DFT results

trigonal N1 Ti1 W1 in #156 by r2SCAN → elastic modulus C13 197.4 GPa, elastic modulus C33 463.5 GPa, elastic modulus C44 124.1 GPa, intraband plasma frequency ω_p (isotropic average) 5.541 eV, ħω_p,ab 5.380 eV, Drude plasma frequency for light polarized along c 5.850 eV
rock-salt CsCl in Fm-3m by PBEsol → K_0 15 GPa [experiment: CsCl (CsCl type, Pm-3m): bulk modulus = 18.2 GPa]
CsCl-type CsBr in #221, under 8 GPa by GW (G0W0@PBE) → calculated minimum direct energy gap 6.075 eV [experiment: CsBr (Pm-3m) at ambient pressure: band gap = 7.3 eV]
rhombohedral K1 S2 Y1 in #166, under 4 GPa by r2SCAN → calculated E_gap 2.60 eV [experiment: K1 S2 Y1 (R-3m): band gap = 4.01 eV (doped, band edge in photoluminescence excitation)]
3C-SiC in F-43m, +1% uniaxial strain along [110] by HSE06 → calculated E_gap 2.16 eV [experiment: unstrained SiC (3C, F-43m): band gap = 2.4 eV (300 K)]
rhombohedral Ca2 I1 P1 in #166 by PET-OMat-S (machine-learned potential) → volume per atom 30.0 A^3/atom [experiment: volume = 29.75 Å³/atom (diffraction)]
Heusler ScPt2Sn by r2SCAN → electronic DOS in a window of about ±0.2 eV centered on the Fermi energy 0.481 states/eV per atom, average Fermi velocity 6.904 10⁵ m/s
alpha-Tl by PBEsol → crystal density 11.85 g/cm^3, average nearest-neighbor distance 3.366 angstrom, lattice parameter a 3.508 angstrom, cell length c 5.377 angstrom, mean Tl-site bond distance (CN = 12) 3.437 angstrom [experiment: density = 11.85 g/cm³ (hex), a = 3.457, c = 5.525 Å (293 K)]
rhombohedral Al1 In1 Mg1 O4 in #160 by RPBE → calculated E_gap 2.34 eV
trigonal C2 Si1 Ti1 in #156, uniaxial strain ε = -2% along [0001] by LDA → hole effective mass (harmonic mean over directions) 0.295 mₑ, E_strained − E_unstrained 1.454 meV per atom, uniaxial stress (tension positive) -1.888 GPa
Sb2GaP2As in I-4m2 by LDA → electronic DOS in a window of about ±0.2 eV centered on the Fermi energy 0.244 states/eV per atom
BaLi3 in Fm-3m by PBEsol → electronic DOS in a window of about ±0.4 eV centered on the Fermi energy 0.981 states/eV per atom, maximum phonon frequency at Γ (simulation cell) 216.4 1/cm